Computed values

- orthorhombic MgLi2O2 (Fdd2): r2SCAN volume per atom 9.9 Å3/atom
- tetragonal MnRb2Cl4 (I4/mmm): r2SCAN volume per atom 29.5 Å3/atom [expt.: volume 29.40 Å³/atom (diffraction)]
- trigonal SbP6Cl3 (P31m): r2SCAN+rVV10 volume per atom 24.9 Å3/atom
- cubic NbGaRa2O6 (Fm-3m): r2SCAN volume per atom 13.7 Å3/atom
- tetragonal ZnAuCu2 (P4/nmm): r2SCAN volume per atom 13.5 Å3/atom
- SrCdO2 (R-3m): r2SCAN volume per atom 14.8 Å3/atom
- orthorhombic PtBr2 (Immm): r2SCAN+rVV10 volume per atom 26.9 Å3/atom
- tetragonal Be5Cu2Pd2Fe (P4/mmm): r2SCAN volume per atom 10.3 Å3/atom